| Formula | Symmetry | Method | Remark | Result | measured |
|---|---|---|---|---|---|
| ordered Sn0.5Si0.5Ge2Pb | Amm2 | PBE | - | crystallographic density Dx 6.011 g/cm³; average nearest-neighbor distance ⟨dNN⟩ 2.593 Å; cell parameter a 4.340 Å; b 8.693 Å; cell parameter along the c axis 12.47 Å; average distance from Si to its 4 nearest neighbors 2.523 Å | - |
| CaNi2O4 | I41/a | r²SCAN | - | crystallographic density Dx 4.657 g/cm³; average nearest-neighbor distance ⟨dNN⟩ 1.905 Å; cell parameter a 6.017 Å; cell parameter along the c axis 8.723 Å; average distance from Ca to its 4 nearest neighbors 2.181 Å | - |
| Yb2SO | P4/mmm | PBE | doubtful | crystallographic density Dx 9.042 g/cm³; average nearest-neighbor distance ⟨dNN⟩ 2.620 Å; average distance from O to its 6 nearest neighbors 2.625 Å | - |
| β-MnB | - | PBEsol | - | crystallographic density Dx 6.765 g/cm³; average nearest-neighbor distance ⟨dNN⟩ 1.968 Å; cell parameter a 5.360 Å; b 2.961 Å; cell parameter along the c axis 4.067 Å; average distance from Mn to its 7 nearest neighbors 2.153 Å | density = 6.45 g/cm³ (orthorhombic), a = 5.539, b = 2.962, c = 4.127 Å (single crystal, 295 K, single-crystal X-ray diffraction, on the paper's own axes) |
| Al2BiLuO6 | R3 | PBE | - | crystallographic density Dx 8.153 g/cm³; average nearest-neighbor distance ⟨dNN⟩ 1.986 Å; cell parameter a 5.342 Å; cell parameter along the c axis 13.20 Å; average distance from Bi to its 6 nearest neighbors 2.410 Å; average distance from Lu to its 6 nearest neighbors 2.312 Å | - |
| Fe2NiC | Cc | PBEsol | - | crystallographic density Dx 7.948 g/cm³; average nearest-neighbor distance ⟨dNN⟩ 1.868 Å; cell parameter a 7.861 Å; b 4.512 Å; cell parameter along the c axis 5.087 Å; angle β between the conventional lattice vectors a and c 122.3 degrees | - |
| Nb5TaO15 | P1 | r²SCAN | - | crystallographic density Dx 5.449 g/cm³; average nearest-neighbor distance ⟨dNN⟩ 1.919 Å; cell parameter a 7.019 Å; b 7.158 Å; cell parameter along the c axis 7.233 Å; average distance from Ta to its 5 nearest neighbors 1.997 Å | - |
| GaIn5As2P4 | P1 | PBEsol | - | crystallographic density Dx 5.021 g/cm³; average nearest-neighbor distance ⟨dNN⟩ 2.483 Å; cell parameter a 6.801 Å; b 7.174 Å; cell parameter along the c axis 7.175 Å; average distance from Ga to its 4 nearest neighbors 2.398 Å | - |
| Ni2Co3La | Cmmm | PBEsol | - | crystallographic density Dx 8.724 g/cm³; average nearest-neighbor distance ⟨dNN⟩ 2.466 Å; cell parameter a 5.000 Å; b 8.432 Å; cell parameter along the c axis 3.910 Å; average distance from Ni to its 6 nearest neighbors 2.452 Å | - |
| Hg4TeS3 | P-43m | PBEsol | - | crystallographic density Dx 7.699 g/cm³; average nearest-neighbor distance ⟨dNN⟩ 2.599 Å; cell parameter a 6.049 Å; average distance from Te to its 4 nearest neighbors 2.760 Å; average distance from S to its 4 nearest neighbors 2.576 Å | - |
| AlIn5As4Sb2 | C222 | PBEsol | - | crystallographic density Dx 5.412 g/cm³; average nearest-neighbor distance ⟨dNN⟩ 2.611 Å; cell parameter a 6.166 Å; b 18.46 Å; cell parameter along the c axis 6.171 Å; average distance from In to its 4 nearest neighbors 2.706 Å | - |
| ordered Mg0.5Zn0.5VF5 | C2 | r²SCAN | - | crystallographic density Dx 3.664 g/cm³; average nearest-neighbor distance ⟨dNN⟩ 1.922 Å; cell parameter a 8.504 Å; b 6.110 Å; cell parameter along the c axis 7.435 Å; angle β between the conventional lattice vectors a and c 116.5 degrees | - |
| Ga3ScO6 | R3 | PBEsol | - | crystallographic density Dx 5.702 g/cm³; average nearest-neighbor distance ⟨dNN⟩ 1.946 Å; cell parameter a 5.084 Å; cell parameter along the c axis 13.67 Å; average distance from Sc to its 6 nearest neighbors 2.108 Å; average distance from Ga to its 6 nearest neighbors 2.015 Å | - |
| ordered Hf0.5Zr0.5Cl4 | P2 | PBE+D3(BJ) | - | crystallographic density Dx 3.312 g/cm³; average nearest-neighbor distance ⟨dNN⟩ 2.389 Å; cell parameter a 6.209 Å; cell parameter along the c axis 6.343 Å; angle β between the conventional lattice vectors a and c 108.6 degrees; average distance from Hf to its 6 nearest neighbors 2.484 Å | - |
| Ba3Pd6P3Sb2As | Cm | PBEsol | - | crystallographic density Dx 7.374 g/cm³; average nearest-neighbor distance ⟨dNN⟩ 2.649 Å; cell parameter a 13.27 Å; b 6.114 Å; cell parameter along the c axis 8.472 Å; angle β between the conventional lattice vectors a and c 106.7 degrees | - |
| ordered Al0.25In0.75P0.5As0.5 | P1 | r²SCAN | - | crystallographic density Dx 4.735 g/cm³; average nearest-neighbor distance ⟨dNN⟩ 2.476 Å; cell parameter a 7.209 Å; b 8.333 Å; cell parameter along the c axis 8.333 Å; average distance from In to its 4 nearest neighbors 2.592 Å | - |